Calculated properties

PBEsol predicts that B1 ZnO (at 12 GPa) has a lattice constant a of 4.195 Å, a density of 7.324 g/cm³, a mean distance to the nearest neighbour of 2.097 Å, a shortest distance from O to its first shell of neighbours of 2.097 Å, a longest distance from O to its first shell of neighbours of 2.097 Å and a change in volume of -5.469 %. Experiment gives ZnO (rock salt, Fm-3m) at ambient pressure a density of 6.91 g/cm³. Experiment gives ZnO (rocksalt, Fm-3m) a = 4.275 Å (high-pressure phase, X-ray diffraction).

PBEsol gives Bi2Mg2Ca [P-3m1, #164] a lattice constant a of 4.733 Å, a lattice constant c of 7.597 Å, a density of 5.707 g/cm³, a mean distance to the nearest neighbour of 2.987 Å, a shortest distance from Ca to its first shell of neighbours of 3.275 Å and a longest distance from Ca to its first shell of neighbours of 3.275 Å. Measurements on Bi2Mg2Ca (P-3m1) find a = 4.724, c = 7.651 Å (173 K, diffraction) and a density of 5.8 g/cm³ (Al2CaSi2 type, direct density measurement).

PBEsol predicts that Mg2BaSb2 [P-3m1, #164] (at 1.5 GPa) has a lattice constant a of 4.709 Å, a lattice constant c of 7.955 Å, a density of 4.668 g/cm³, a mean distance to the nearest neighbour of 2.975 Å, a shortest distance from Ba to its first shell of neighbours of 3.432 Å and a longest distance from Ba to its first shell of neighbours of 3.432 Å. Experiment gives Mg2BaSb2 (Al2CaSi2 type, P-3m1) at ambient pressure a = 4.77, c = 8.1 Å (X-ray diffraction) and a density of 4.47 g/cm³ (X-ray density).

PBEsol predicts that zinc-blende BeSe [F-43m, #216] (at 12 GPa) has a lattice constant a of 4.930 Å, a density of 4.878 g/cm³, a mean distance to the nearest neighbour of 2.135 Å, a shortest distance from Se to its first shell of neighbours of 2.135 Å, a longest distance from Se to its first shell of neighbours of 2.135 Å and a change in volume of -11.22 %. Measurements on BeSe (F-43m) at ambient pressure find a = 5.148 Å. Measurements on BeSe (sphalerite, F-43m) at ambient pressure find a density of 4.315 g/cm³.